Simulation summary

Q: What does PBEsol give for UN [Fm-3m]?
A: The total magnetic moment per atom is 0.55 μB/atom.

Experiment gives Ni2MnSn (Fm-3m) a saturation moment per atom of 1.012 μB (saturation magnetisation).
Q: What does rVV10 give for Heusler Ni2MnSn?
A: The total magnetic moment per atom is 1.00 μB/atom.

When GdN (Fm-3m) is measured, the saturation moment per atom is 3.3 μB (0 K).
Task: estimate the AM05 result for rock-salt GdN.
Answer: total magnetic moment per atom 3.50 μB/atom

Task: estimate the optB88-vdW result for Ba4Ru3O10 [Cmce] (remark: in its own antiferromagnetic order).
Answer: total magnetic moment per atom 0.00 μB/atom

Task: estimate the r2SCAN+D3 result for NaCeP2Se6 [P2_1/c].
Answer: total magnetic moment per atom 0.10 μB/atom

Q: What does PBE0 give for layered perovskite Sr2RuO4 [I4/mmm] (remark: in its own antiferromagnetic order)?
A: The total magnetic moment per atom is 0.00 μB/atom.

Measurements on NiFe2O4 (inverse spinel, Fd-3m) find a saturation moment per atom of 0.329 μB (extrapolated to 0 K).
Task: estimate the PBEsol result for inverse spinel NiFe2O4 [Imma].
Answer: total magnetic moment per atom 0.27 μB/atom

Task: estimate the r2SCAN+U result for α-Mn2SiO4 (remark: in its own antiferromagnetic order).
Answer: total magnetic moment per atom 0.00 μB/atom

Q: What does r2SCAN+rVV10 give for GdCd4O(BO3)3 [Cm] (remark: in its own antiferromagnetic order)?
A: The total magnetic moment per atom is 0.00 μB/atom.

Q: What does HSE06+D3 give for YbB6 [Pm-3m]?
A: The total magnetic moment per atom is 0.00 μB/atom.

Task: estimate the vdW-DF-cx result for LaCoGe3 [I4mm].
Answer: total magnetic moment per atom 0.00 μB/atom

Task: estimate the PBEsol result for GdIn3 [Pm-3m] (remark: in its own antiferromagnetic order).
Answer: total magnetic moment per atom 0.00 μB/atom

Task: estimate the SCAN result for WAl4 [Cm].
Answer: total magnetic moment per atom 0.03 μB/atom

Q: What does rVV10 give for perovskite EuMnO3?
A: The total magnetic moment per atom is 0.61 μB/atom.

When EuOs4Sb12 (Im-3) is measured, the saturation moment per atom is 0.353 μB (filled skutterudite, single crystal, printed per Eu).
Q: What does LDA give for filled skutterudite EuOs4Sb12?
A: The total magnetic moment per atom is 0.37 μB/atom.

As measured, MnPtGa (P63/mmc) has a saturation moment per atom of 1.1 μB (single crystal, 2 K, SQUID-VSM magnetometry).
Task: estimate the rev-vdW-DF2 result for Ni2In-type MnPtGa (remark: in its own antiferromagnetic order).
Answer: total magnetic moment per atom 0.00 μB/atom

Task: estimate the vdW-DF-cx result for RbFeMo2O8 [P-3m1] (remark: in its own antiferromagnetic order).
Answer: total magnetic moment per atom 0.00 μB/atom

Q: What does r2SCAN give for berthierite (FeSb2S4) (remark: in its own antiferromagnetic order)?
A: The total magnetic moment per atom is 0.00 μB/atom.

Q: What does r2SCAN0 give for GdAg2 [I4/mmm] (remark: in its own antiferromagnetic order)?
A: The total magnetic moment per atom is 0.00 μB/atom.

Experimentally, Sc3In (P63/mmc) has a saturation moment per atom of 0.045 μB (hexagonal).
Task: estimate the optB86b-vdW result for hexagonal Sc3In [P6_3/mmc].
Answer: total magnetic moment per atom 0.35 μB/atom

Q: What does vdW-DF3-opt2 give for potassium red bronze (KMo3O9)?
A: The total magnetic moment per atom is 0.00 μB/atom.

When EuZn2P2 (P-3m1) is measured, the saturation moment per atom is 1.4 μB (trigonal anti-La2O3 (CaAl2Si2) type, single crystal, in a saturating field, magnetisation versus field).
Task: estimate the r2SCAN+D3 result for EuZn2P2 [P-3m1].
Answer: total magnetic moment per atom 1.40 μB/atom

Q: What does r2SCAN+rVV10 give for Na2MnGe2Se6 [I4/mcm] (remark: in its own antiferromagnetic order)?
A: The total magnetic moment per atom is 0.00 μB/atom.

Measurements on Ho (P63/mmc) find a saturation moment per atom of 10.3 μB (observed saturation moment).
Q: What does r2SCAN+D3 give for hcp Ho [P6_3/mmc] (remark: 4f moments left out)?
A: The total magnetic moment per atom is 0.59 μB/atom.